We ran GGA-PBEsol on Te substituting for P ($\mathrm{Te_{P}}$) (next to 4 In) in In$_{4}$GaP$_{2}$As$_{3}$ (R3m) (16.7% Te-doped) and found that its theoretical gap between the highest occupied and lowest unoccupied levels is 0.000 eV.

When a 2D sheet of TaSe$_{2}$ (tantalum(IV) selenide) (P6$_{3}$/mmc) (N = 3 layers) is calculated with optB88-vdW, the cleaving energy is 0.42 J/m².

We ran r²SCAN on a free-standing 2D crystal of S4 V1 W1 and found that its work function φ is 6.00 eV.

When HfTiNbVO$_{8}$ (Pm) is calculated with PET-OMat-S (machine-learned potential), the maximum zone-centre phonon frequency ω$_{max}$ of the modelled cell is 769.6 cm^-1 and the mixing enthalpy with respect to P2/m HfTi$_{2}$VO$_{8}$ and P2/m HfNb$_{2}$VO$_{8}$ is -26.02 meV atom⁻¹.

We ran GGA-PBE on a neutral C interstitial in CoNi3Si8 (Pmmm) (24-atom cell, from the pure elements) (remark: doubtful: it includes the strain energy of another functional's geometry) and found that its formation energy E$_{f}$ is 4.12 eV.

When the (010) facet of NbW$_{2}$Mo (Imm2) (4.5 Å slab) is calculated with GGA-PBEsol, the average DOS within approximately ±0.2 eV of the Fermi level is 1.242 states/eV per atom.

We ran PBE+D3(BJ) on BiSbTe2Se (R3m) and found that its bulk modulus B is 40 GPa.

We ran r²SCAN on the (11-20) facet of Nb$_{2}$CN (P3m1) (9.8 Å slab) and found that its work function φ is 3.77 eV.

We ran GGA-PBEsol on a neutral Ba vacancy in Ba2SrWO6 (R-3) (30-atom cell) and found that its total spin magnetic moment of the cell is 1.994 μB and its largest atomic spin magnetic moment is 0.266 μB.

We ran PET-OMat-S (machine-learned potential) on LiSrCa3GaAs4 (Cm) and found that its VRH shear modulus G is 24.94 GPa, its E$_{VRH}$ is 61.92 GPa, its maximum zone-centre phonon frequency ω$_{max}$ of the modelled cell is 458.7 cm^-1 and its mixing enthalpy with respect to Cm LiCa$_{4}$GaAs$_{4}$ and Cm LiSr$_{4}$GaAs$_{4}$ is -4.601 meV atom⁻¹.

When the (10-10) facet of 2H-aluminium phosphide (6.6 Å slab) is calculated with PBE+D3(BJ), the VBM depth below vacuum is 5.63 eV.

We ran GGA-PBE on Zr$_{2}$SnGeSi$_{2}$N$_{8}$ (Pm) (remark: doubtful) and found that its hole eff. mass (directional harmonic avg.) is 1.665 m_e.

In the lab, InTe (Fm-3m) shows a volume of 29.22 Å³/atom (diffraction). We ran DFT-LDA on InTe (indium(II) telluride) (P6$_{3}$/mmc) and found that its average volume per atom is 29.1 A^3/atom.

We ran PET-OMAD-S (machine-learned potential) on the (110) facet of zircon-type scandium orthophosphate (9.4 Å slab) and found that its surface formation energy is 0.89 J/m².

When Ge substituting for As ($\mathrm{Ge_{As}}$) in zinc-blende gallium(III) arsenide (1 in every 16 substituted) is calculated with GGA-PBE (remark: doubtful), the substitution energy E$_{sub}$ is 1.07 eV.

When ordered AlP$_{0.5}$As$_{0.5}$ (Pmn2$_{1}$) is calculated with HSE03, the theoretical widest band gap in the vicinity of the Fermi level is 1.863 eV and the theoretical gap between the highest occupied and lowest unoccupied levels is 1.863 eV.